1. YScCu2 [P4/mmm]: GGA-PBEsol frequency of the lowest Γ-point optical mode (negative values denote imaginary frequencies) 101.2 cm-1, ρ_ph(300 K) in the ab plane 20.98 μΩ cm, c-axis resistivity due to electron-phonon scattering at room temperature 26.89 μΩ cm, EPC constant λ 0.402, electronic mean free path ℓ at room temperature 5.258 nm
2. ordered PbSe0.8Te0.2 [R-3m], at 8 GPa: OFR2 calculated band-gap energy 0.2 eV
3. LaRhSi3 [I4mm]: HSE E_f -1.0 eV/atom
4. Hf3Se3S2Te [P1]: r2SCANh (remark: doubtful: it includes the strain energy of another functional's geometry) excess enthalpy over a mechanical mixture of R3 Hf3Se5Te and R3 Hf3S5Te -0.306 meV/atom
5. SrSb2SnO6 [R3], +4.5% uniaxial strain along [0001]: LDA average electronic part of the relative permittivity 4.000, directionally averaged long-wavelength refractive index 2.000, signed birefringence (n_ε − n_ω) -0.049
6. TiSiC2 [P63mc]: PBEsol on HSE06 bands with spin–orbit coupling isotropic average of the electron mobility at room temperature 349.1 cm² V⁻¹ s⁻¹, electron mobility perpendicular to the c axis at room temperature 522.3 cm² V⁻¹ s⁻¹, electron mobility along the c axis at room temperature 2.566 cm² V⁻¹ s⁻¹
7. ordered Cd0.25Zn0.75Se0.25Te0.25S0.5 [Amm2]: GGA-PBEsol (remark: doubtful) ε_s 11
8. CdCsSb [P63/mmc]: PET-OMAD-S+D3(BJ) (machine-learned potential) second-order elastic constant C44 13.29 GPa, Poisson's ratio (Voigt–Reuss–Hill average) 0.230, longitudinal sound speed in the polycrystalline material 2.977 km/s, transverse elastic wave velocity in the polycrystal 1.763 km/s, θ_D^el 174.9 K
9. HgAg2GeTe4 [I-42m]: PET-OMat-S (machine-learned potential) average volume per atom 33 Å3/atom
10. Sr2CAs2ClBr [Cm], -1% uniaxial strain along [010]: HSE average volume per atom 30 Å3/atom
11. ordered Cs0.5Rb0.5Cu2VS4 [Pm]: GGA-PBEsol E_f -0.9 eV/atom
12. InNa3P2O8 [C2/m]: mTASK m_e* 0.75 m_0
13. Nb2Mo2CN2 [Imm2]: HSE E_f -0.6 eV/atom
14. Nb6PdRh [Pm-3]: PBEsol+DMFT calculated band-gap energy 0.0 eV
15. TlBa2NaI6 [R3]: GGA-PBEsol average volume per atom 47 Å3/atom
16. n = 2 Ruddlesden–Popper Ti2Sr3O7: optB88-vdW calculated band-gap energy 2.0 eV [measured: band gap 3.44 eV (powder, 295 K, diffuse reflectance)]